Compound & Symmetry & Case & Functional & Remark & Static dielectric constant & lab value \\
\hline
monoclinic ordered Na$_{0.75}$Li$_{1.25}$S & Pm, #6 & - & DFT-PBEsol & - & 10.6 & - \\
LiAuS & Cmcm & - & DFT-PBEsol & - & 13.5 & - \\
Cs2NaRhF6 & Fm-3m & - & DFT-PBEsol & - & 6.8 & - \\
CdPbSe2 & Pmc21 & - & DFT-PBEsol & - & 13.4 & - \\
cubic NbRhGe & F$\bar{4}$3m, #216 & - & DFT-PBEsol & doubtful & 31.2 & - \\
ZnSnF6 & R-3 & +1.5% biaxial strain in the (0001) plane & DFT-PBEsol & - & 6.2 & - \\
tetragonal NaMg$_{2}$AlS$_{4}$ & I$\bar{4}$2m, #121 & (100) biaxial strain, ε = +2.4% & r²SCAN+D3(BJ) & - & 6.3 & - \\
chalcopyrite ZnSiP$_{2}$ & - & - & DFT-PBEsol & doubtful & 12.5 & static permittivity 11.52 (average over crystal directions) \\
monoclinic Sr$_{6}$Te$_{5}$Se & C2/m, #12 & - & DFT-PBEsol & - & 11.7 & - \\
rhombohedral ScZn$_{2}$SbO$_{6}$ & R3, #146 & +3.6% strain applied along the [0001] axis & r²SCAN+D3(BJ)-ATM & - & 19.0 & - \\
monoclinic Cs$_{4}$AuCuAs$_{2}$ & C2/m, #12 & +1.5% strain applied along the [100] axis & DFT-PBEsol & doubtful & 14.1 & - \\
rhombohedral Na$_{2}$AgScCl$_{6}$ & R$\bar{3}$, #148 & - & DFT-r2SCAN & - & 8.1 & - \\